Relaxed structures from a DFT study of interstitial H in CdS (P63mc)

They can include metastable forms and reference structures, such as a clean host or a free molecule. Learned potentials proposed many of the starting structures, and made any amorphous part.

A periodic cell (Cd24HS24, charge +1), relaxed in r2SCAN+rVV10 with forces of up to 0.63 eV/Å left:
49
Lattice="8.2872 0 -6.7361 -4.1436 7.1769 -6.7361 4.1436 7.1769 6.7361" pbc="T T T"
Cd 4.2 4.758 -10.038
Cd 1.651 8.113 -9.903
S 4.15 4.775 -7.519
S 6.231 8.34 -7.495
S 2.091 8.352 -7.496
Cd 2.079 5.935 -6.667
Cd 6.222 5.94 -6.683
Cd 0.007 9.555 -6.665
Cd 4.179 9.559 -6.712
Cd 8.303 9.558 -6.688
Cd 6.228 13.126 -6.73
S 8.658 2.585 -4.321
S 4.158 2.442 -4.201
S -2.054 5.947 -4.201
S 6.201 5.992 -4.156
S 4.162 9.546 -4.188
S 8.295 9.565 -4.158
S 6.271 13.113 -4.19
S 2.097 5.981 -4.147
S 0.046 9.576 -4.14
Cd 2.072 1.215 -3.372
Cd 4.173 11.909 -3.35
Cd 0.028 4.793 -3.343
Cd 4.154 4.81 -3.274
Cd 2.112 8.367 -3.318
Cd 6.228 8.384 -3.323
Cd 0.05 11.978 -3.316
Cd 8.276 4.966 -3.245
Cd -1.905 8.239 -3.244
S 2.111 1.178 -0.829
S 0.007 4.787 -0.808
S 4.139 4.761 -0.757
S 8.27 4.773 -0.758
S 10.323 8.332 -0.816
S 2.075 8.366 -0.791
S 6.2 8.352 -0.793
S 0.009 11.941 -0.79
S 4.164 11.952 -0.817
Cd -0.025 2.348 -0.191
Cd 2.071 5.985 0.036
Cd 4.14 9.567 0.03
Cd 8.267 9.552 -0.011
Cd 2.086 13.138 -0.003
Cd 6.195 5.977 0.064
H 1.459 3.221 1.987
S 2.113 5.988 2.576
S 6.266 5.988 2.59
S 4.154 9.584 2.567
Cd 2.088 8.383 3.372
